Crystal & Symmetry & Functional & Remark & Cell volume per atom [Å3/atom] & observed \\
\hline
CsBr2 & I4/mmm & HSE06 hybrid DFT & - & 48.5 & - \\
tetragonal FeScC2 & P4/nmm & DFT (PBEsol) & - & 9.9 & - \\
orthorhombic MoSSe & Pmmn & rVV10 & - & 20.0 & - \\
orthorhombic GaCu2AgTe4 & Amm2 & DFT (PBEsol) & - & 26.8 & - \\
monoclinic BiSb3SeTe5 & Cm & r2SCAN+D3(BJ) & - & 32.4 & - \\
monoclinic Cu5Ag2Pt & Cm & r2SCAN meta-GGA & - & 13.6 & - \\
rhombohedral Ag3O2 & R-3m & r2SCAN meta-GGA & - & 16.5 & - \\
monoclinic Zn3Hg2SeS2Te2 & Cm & HSE06 hybrid DFT & - & 26.3 & - \\
Ba2SiSe4 & P21/m & MACE-MPA-0 (machine-learned potential) & - & 31.8 & - \\
TiNiGeSi & Pmn21 & SevenNet-0 (machine-learned potential) & - & 14.0 & - \\
hexagonal In2RuZr6 & P-62m & r2SCAN+SOC & - & 21.9 & - \\
monoclinic ZrMgK2Se4 & P2/m & DFT (PBEsol) & - & 25.6 & - \\
rhombohedral Ir4Sb4Se3S & R3 & PET-OMAD-S (machine-learned potential) & - & 19.3 & - \\
tetragonal AuTa6Sb & P-4m2 & SevenNet-l3i5 (machine-learned potential) & - & 18.4 & - \\
orthorhombic IrRhSrGe2 & F222 & r2SCAN meta-GGA & - & 19.1 & - \\
orthorhombic PdK2Te2 & Immm & DFT (PBEsol) & - & 31.8 & - \\
rocksalt BaTe & Fm-3m & HSEsol+SOC & - & 42.2 & volume = 42.62 Å³/atom (diffraction) \\
monoclinic ZrHfCu4Se6 & Pm & PET-OMat-S+D3(BJ) (machine-learned potential) & - & 20.4 & - \\
hexagonal AuYO2 & P6_3/mmc & r2SCAN meta-GGA & - & 16.5 & - \\
half-Heusler BiCoZr & - & vdW-DF3-opt2 & - & 19.6 & - \\
tetragonal Ru2LaGe2 & I4/mmm & DFT (PBEsol) & - & 18.3 & - \\
Fe3Al2Si3 & P-1 & HSE06 hybrid DFT & - & 11.8 & volume = 12.54 Å³/atom (293 K, diffraction) \\
orthorhombic Pt4Mn5Fe & Amm2 & DFT (PBEsol) & doubtful & 13.4 & - \\
orthorhombic Al3GaSb2As2 & Amm2 & DFT (PBEsol) & - & 25.8 & - \\